Simulation summary

## Pd7Ni (space group Fm-3m)
optB86b-vdW+SOC results
electronic density of states near the Fermi level (within about 0.2 eV): 1.889 states/eV per atom
largest atomic spin magnetic moment: 0.925 Bohr magnetons
maximum absolute local orbital moment: 0.107 Bohr magnetons

## ordered BeCd0.5Zn1.5Te3 (space group P3m1)
DFT (r2SCAN) results
ΔEf: -0.49 eV/atom

## LaNiBi (space group P63/mmc)
optB88-vdW results
ΔEf: -0.51 eV/atom

## ScYN2 (space group Pmm2)
PET-OMat-S (machine-learned potential) results
K0: 170 GPa

## SrPdF6 (space group R-3)
N12 results
lowest zone-center optical phonon frequency (negative if imaginary): 81.15 cm⁻¹
direction-averaged optical dielectric constant: 2.414
mean long-wavelength refractive index: 1.554
Δn (ne − no): 0.026

## SrCuRuGe2 (space group I-4m2)
DFT (PBEsol) results
electronic density of states near the Fermi level (within about 0.2 eV): 0.626 states/eV per atom
modulus of rigidity (Hill average): 40.35 GPa
Hill-averaged Young's modulus: 104.2 GPa
stiffness matrix element C11: 142.7 GPa
stiffness matrix element C12: 49.44 GPa
stiffness matrix element C13: 67.85 GPa

## AgGaTe2 (space group I-42d)
PBEsol+D3(BJ) results
volume per atom: 29.1 A^3/atom
expt.: volume 29.51 Å³/atom (diffraction)

## ScAgZnAl (space group F-43m), +3% biaxial strain in the (001) plane
OFR2 results
mean carrier speed at the Fermi energy: 7.420 10⁵ m/s
ΔE vs. the undeformed cell: 7.788 meV/atom
direction-averaged in-plane stress σip (positive for tension): 2.799 GPa

## Ca2MgAl6C6 (space group P-31m)
WC results
remark: doubtful: it includes the strain energy of another functional's geometry
alloy formation enthalpy from the P-3m1 parent compounds MgAl2C2 and CaAl2C2: 11.13 meV/atom

## AuCu4In (space group P3m1)
r²SCAN+SOC results
remark: doubtful
electronic density of states near the Fermi level (within about 0.2 eV): 0.269 states/eV per atom

## Na4RaP2 (space group R-3m), uniaxial strain ∥ [1-100]: -1%
hybrid DFT (HSE06) results
lattice constant a: 4.876 Å
c: 26.36 Å
D_calc: 3.464 g cm⁻³
avg. NN distance rNN: 2.958 Å
min. Ra–1NN distance: 3.547 Å
maximum distance from Ra to its first-shell neighbors: 3.694 Å

## Cs2SnTeO6 (space group R3)
SevenNet-l3i5 (machine-learned potential) results
ΔEf: -1.47 eV/atom

## ordered In0.2Al0.8As0.2Sb0.8 (space group R3m), lattice fixed to that of InGa4AsSb4
DFT (PBEsol) results
lowest zone-center optical phonon frequency (negative if imaginary): 29.23 cm⁻¹

## NbNi6Cd (space group P4/mmm)
hybrid DFT (HSE06) results
ΔEf: -0.07 eV/atom

## YPdP (space group P63/mmc), ε_biax = +1% in the (0001) plane
DFT (LDA) results
volume per atom: 18.0 A^3/atom

## CsLiTeCl6 (space group P312)
DFT (LDA) results
calculated bandgap energy: 3.02 eV

## stannite-type Ag2ZnGeS4
DFT (PBEsol) results
ΔEf: -0.37 eV/atom
expt.: Ag2ZnGeS4 (phase not stated): formation enthalpy -449.2 kJ/mol (298.15 K, from equilibrium with GeS, GeS2 and ZnS, extrapolated from about 500 K, EMF of galvanic cells)

## AgAu2PSe4 (space group I222), pressure: 1.5 GPa
hybrid DFT (HSE06) results
D_calc: 7.182 g cm⁻³
avg. NN distance rNN: 2.345 Å
mean bond length between the Ag site and its 8 nearest neighbours: 3.084 Å

## FeAg2Cu (space group P4/mmm)
hybrid DFT (HSE06) results
calculated bandgap energy: 0.00 eV

## Ir3Al5 (space group P2/m)
vdW-DF2 results
volume per atom: 17.7 A^3/atom

## Al6As5Sb (space group C222)
DFT (PBEsol) results
K0: 68 GPa

## AgCd2InSe4 (space group I-42m)
OFR2 results
ΔEf: -0.56 eV/atom

## Ag3AuC4N4S4 (space group Pm)
DFT (r2SCAN) results
max. Γ phonon freq. (computed cell): 2188 cm⁻¹

## Fr2MoOI5 (space group I4mm)
DFT (r2SCAN) results
remark: not the ground state
total magnetic moment per atom: 0.11 μB/atom